With DFT-r2SCAN, we obtain for Ti$_8$CN$_3$ (space group P2/m, no. 10) (at a pressure of 6 GPa) a volume of 12 Å3/atom.

Calculations on ordered Ge$_{2.5}$Si$_{0.5}$N$_4$ (space group R-3m, no. 166) (biaxially strained by +2.25% in the (11-20) plane) with HSE06@PBE yield a theoretical bandgap energy of 2.7 eV.

Calculations on BaSrZr2O6 (space group Amm2) (+2.4% biaxial strain in the (100) plane) with HSE06@PBE yield a theoretical bandgap energy of 5.2 eV.

Calculations on TaW2MoS8 (space group Pmm2) with GFN1-xTB (tight binding) yield a volume of 17 Å3/atom.

Calculations on La2PbGeO6 (space group I4/m) with DFT-PBE yield a ΔH$_f$ of -2.3 eV atom⁻¹.

When SrGd2O4 (Pnma) is measured, the volume is 15.12 Å³/atom (diffraction). With PBE+U, we obtain for SrGd2O4 (space group Pnma) a volume of 16 Å3/atom.

Calculations on CoIr (space group C2/m, no. 12) with DFT-PBE yield a volume of 13 Å3/atom.

With DFT-HSE06, we obtain for PtSnSe$_4$ (space group P2$_1$/m, no. 11) (remark: doubtful: the step to a band edge, which was taken from another method's bands, may not hold here) a theoretical bandgap energy of 0.3 eV.

With revPBE, we obtain for hexagonal boron nitride (uniaxial strain ∥ [11-20]: -0.8%) (remark: doubtful: the cell may not be fully relaxed) a harmonic average of the effective mass of holes over crystal directions of 0.909 mₑ.

Measurements on Zn4RbAs3 (P4/mmm) find a volume of 22.52 Å³/atom (200 K, diffraction). Calculations on Zn$_4$RbAs$_3$ (space group P4/mmm, no. 123) with DFT-r2SCAN yield a volume of 22 Å3/atom.

Calculations on WTa (space group Cmmm, no. 65) (uniaxial strain ∥ [010]: -4.5%) with MACE-MPA-0 (machine-learned potential) (remark: without LO-TO splitting) yield a highest optical phonon frequency at Γ of 185 1/cm.

Calculations on Ti$_2$ZrPb$_3$O$_9$ (space group Cmmm, no. 65) (at a pressure of 7.5 GPa) with DFT-r2SCAN yield a longest center-to-vertex distance in the Pb coordination polyhedron of 2.960 angstrom and a ΔV/V of -3.937 %.

Calculations on ErLiSe$_2$ (space group R-3m, no. 166) with DFT (LDA) yield a mean Fermi speed of 0.351 10⁵ m/s and a largest on-site spin moment of 2.621 Bohr magnetons.

Calculations on ZrGeSi$_2$O$_8$ (space group Cmm2, no. 35) with MACE-MPA-0 (machine-learned potential) yield a bulk modulus B$_0$ of 224 GPa.

Measurements on unstrained FeSe2 (Pnnm) find a volume of 16.58 Å³/atom (diffraction). Calculations on marcasite-type iron diselenide (space group Pnnm, no. 58) (uniaxial strain ∥ [001]: +3%) with DFT-PBE (remark: doubtful) yield a volume of 17 Å3/atom.

Calculations on a sheet of CrTaSe4 (+1.6% uniaxial strain along a shortest lattice vector) with DFT-PBE yield a mean density of states in a window of roughly ±0.2 eV centred on E$_F$ of 0.376 states/eV per atom, a near-E$_F$ spin polarization of 11.10 % and a largest on-site spin moment of 2.423 Bohr magnetons.

Calculations on TiTaNbN3 (space group Imm2) (-0.5% uniaxial strain along [010]) with DFT-PBE yield a volume of 10 Å3/atom.

With DFT-PBE, we obtain for Ga$_6$AsN$_5$ (space group P31m, no. 157) a theoretical bandgap energy of 1.0 eV.

Calculations on Pt$_2$P (space group Fm-3m, no. 225) with DFT-r2SCAN yield a lowest Γ-point phonon frequency excluding acoustic modes (imaginary reported as negative) of 116.1 1/cm.

When GaP (wurtzite, P63mc) is measured, the band gap is 2.13 eV (nanostructure, 4 K). With GW (G0W0 from PBE), we obtain for wurtzite gallium monophosphide (biaxially strained by +1.6% in the (10-10) plane) a theoretical bandgap energy of 1.9 eV.

With DFT-PBEsol, we obtain for MgCd2S2Se (space group P3m1) (-1.6% biaxial strain in the (11-20) plane) (remark: without LO-TO splitting) a highest optical phonon frequency at Γ of 351 1/cm.

Calculations on ordered Si$_{3.5}$Ge$_{0.5}$C$_3$ (space group Cm, no. 8) with PET-OMAD-S (machine-learned potential) (remark: without LO-TO splitting) yield a highest optical phonon frequency at Γ of 942 1/cm.

Measurements on C (Fd-3m) find a shear modulus of 511.1 GPa (diamond, single crystal, unrelaxed, resolved on {111}<110> slip system, from measured elastic constants), a Young's modulus of 1180 GPa (diamond, polycrystal, CVD), a C11 of 1076 GPa (diamond, single crystal, 298 K, adiabatic), a C12 of 125.2 GPa (cubic, 298 K), a C44 of 566 GPa (diamond, single crystal, 298 K) and a Poisson's ratio of 0.07 (diamond, 298 K). With CHGNet 0.3.0 (machine-learned potential), we obtain for C (carbon) (space group Fd-3m, no. 227) a G$_H$ of 245.6 GPa, an E$_{VRH}$ of 586.0 GPa, an elastic constant C$_{11}$ of 554.6 GPa, an elastic constant C$_{12}$ of 199.8 GPa, an elastic constant C$_{44}$ of 305.4 GPa and a Poisson's ratio (Voigt–Reuss–Hill average) of 0.193.

With DFT-r2SCAN, we obtain for Hf$_3$N$_4$ (trihafnium tetranitride) (space group I-43d, no. 220) a m$_e$* of 0.56 mₑ.

Calculations on AlP (space group P63/mmc) with optB88-vdW yield a volume of 26 Å3/atom.

Calculations on an isolated sheet of MoSe$_2$ (molybdenum(IV) selenide) with PBE+SOC yield a harmonic average of the effective mass of holes over crystal directions of 0.601 mₑ.

Calculations on Co2Ni3Cu2 (space group R3m) (-3% biaxial strain in the (0001) plane, other dimensions held) with AM05 yield a net magnetization of 0.7 μ_B/atom.

With PET-OMat-S (machine-learned potential), we obtain for Rh$_2$Th (space group P6$_3$/mmc, no. 194) a lowest Γ-point phonon frequency excluding acoustic modes (imaginary reported as negative) of 64.03 1/cm.

With DFT-PBEsol, we obtain for Ga$_2$YLaO$_6$ (space group R32, no. 155) (+2% uniaxial deformation along [0001], cell otherwise fixed) a nearest-neighbor distance averaged over all atoms of 2.044 angstrom, a shortest La–X distance (X in the first shell) of 2.356 angstrom and a longest center-to-vertex distance in the La coordination polyhedron of 2.356 angstrom.

Calculations on ordered W$_{0.75}$Mo$_{0.25}$Se$_2$ (space group Pmm2, no. 25) (uniaxial strain ∥ [010]: +3.6%) with GFN1-xTB (tight binding) (remark: doubtful) yield a harmonic average of the effective mass of holes over crystal directions of 1.072 mₑ.

Calculations on VNb$_3$O$_8$ (space group Cmmm, no. 65) (uniaxial strain ∥ [010]: -1%) with DFT-r2SCAN (remark: not the ground state) yield a volume of 11 Å3/atom.

With DFT-PBEsol, we obtain for ordered Ta$_{1.6}$Nb$_{0.4}$C (space group C2/m, no. 12) (uniaxial strain ∥ [100]: +1.5%) a longest center-to-vertex distance in the Ta coordination polyhedron of 2.197 angstrom and a mean strain normal to the load axis of -0.328 %.